Calculated properties

tetragonal TiZn2Ge in P4/mmm, on the lattice of HfZn2Ge by r2SCAN => average nearest-neighbor distance 2.782 Å, mean distance between the titanium site and the 12 closest atoms 2.834 Å
cubic Rb2SCl6 in Fm-3m, +1% uniaxial strain along [111], other dimensions held by PBEsol => lowest zone-centre optic mode frequency (negative when imaginary) 50.53 1/cm, mean high-frequency relative permittivity 3.694, n_avg (long-wavelength limit, mean over directions) 1.922, double refraction (ne − no) -0.010
tetragonal Cd4ZnTe5 in I-4m2 by r2SCAN => average electron effective mass 0.09 mₑ
trigonal BeZn2SeTe2 in P3m1 by PET-OMat-S+D3(BJ) (machine-learned potential) => V/N 24.1 A^3/atom
hexagonal Ga4Se3S in P6_3mc by rev-vdW-DF2 (remark: doubtful: it includes the strain energy of another functional's geometry) => formation energy -0.60 eV atom⁻¹
tetragonal Na2Mg2SbBi in P4mm by optPBE-vdW => V/N 28.5 A^3/atom
cubic Si3N4 by PBEsol (remark: without LO-TO splitting) => highest phonon wavenumber at q = 0 (without LO–TO splitting) 953 1/cm [measured: Si3N4 (P63/m): highest zone-centre phonon = 1047 cm⁻¹ (Raman)]
cubic HfRhNiSn in F-43m by PBEsol+DMFT => calculated bandgap energy 0.00 eV